Simulation summary

According to r²SCANh, CsCeCdSe3 (Cmcm, #63) (on the r2SCAN+rVV10 structure) has a theoretical bandgap of 2.70 eV. When it is measured, the band gap is 2.4 eV (orthorhombic). According to LAK, Ni2TiAl (Fm-3m, #225) has a ΔE_f of -0.57 eV per atom. According to vdW-DF-cx, Cs2NaBiCl6 (Fm-3m, #225) has a theoretical bandgap of 3.75 eV. Experimentally, Cs2NaBiCl6 (Fm-3m) has an optical gap of 3.1 eV (powder, diffuse reflectance). At the r²SCAN0 level, marcasite-type OsP2 shows a theoretical bandgap of 2.21 eV. In experiments on it, the optical gap is 1.2 eV (ceramic, 298 K, approximate, sintered sample, diffuse reflectance). At the r²SCAN0 level, rock-salt PbTe (Fm-3m, #225) (on the r2SCAN+rVV10 structure) shows a theoretical direct gap E_g^dir of 1.90 eV. As measured, PbTe (Fm-3m) has a smallest direct gap of 0.32 eV (rocksalt, 300 K, direct). According to PBE+D3, CsB3O5 (P212121) has a lattice constant a of 5.995 angstrom, a b-axis length of 8.478 angstrom and a lattice constant c of 9.797 angstrom. Experiment gives it a = 6.213, b = 8.521, c = 9.17 Å (diffraction, on the paper's own axes). At the AM05 level, zircon-type ScPO4 (I4_1/amd, #141) (remark: without LO-TO splitting) shows a highest optical phonon frequency at Γ of 1062 cm-1. At the PET-MAD, Reuss's bound at 300 K, on a structure that the potential relaxed and DFT didn't level, Be4B (P4/nmm) shows an incompressibility of 117 GPa. When it is measured, the bulk modulus is 123 GPa (298 K, adiabatic). According to r²SCAN+D4, LiBaB9O15 (R-3c, #167) has a ΔE_f of -2.72 eV per atom. At the r²SCAN level, fergusonite LaNbO4 (C2/c, #15) shows a ΔE_f of -3.42 eV per atom. At the r²SCAN+D4 level, CuHg(SeO3)2 (P2_1/c, #14) shows a cell volume per atom of 14.5 Å^3/atom. In the lab, it shows a volume of 14.51 Å³/atom (293 K, diffraction). According to revPBE+D3, CoNb2O6 (Pbcn) (remark: D3 may have made this false; of the electrons alone, at long wavelengths) has a refraction index of 2.74 and a birefringence magnitude of 0.218. At the r²SCAN-L level, Cs2CdGe3Se8 (P2_12_12_1, #19) shows a ΔE_f of -0.72 eV per atom. At the AM05 level, orthorhombic SiSe2 (Ibam, #72) (remark: it relaxed far from the starting structure) shows a cell volume per atom of 111.7 Å^3/atom. In the lab, it shows a volume of 28.28 Å³/atom (diffraction). At the r²SCANh level, ZrSe3 (P2_1/m, #11) shows a lattice constant a of 5.495 angstrom, a b-axis length of 3.773 angstrom, a lattice constant c of 9.738 angstrom and an interaxial angle β of 97.66 deg. When it is measured, a = 5.415, b = 3.753 Å (monoclinic quasi-1D ZrSe3, 300 K, powder XRD, on the paper's own axes). According to r²SCAN+D4, CaCu5-type LaNi5 (P6/mmm, #191) has a cell volume per atom of 13.8 Å^3/atom. When it is measured, the volume is 14.42 Å³/atom (diffraction).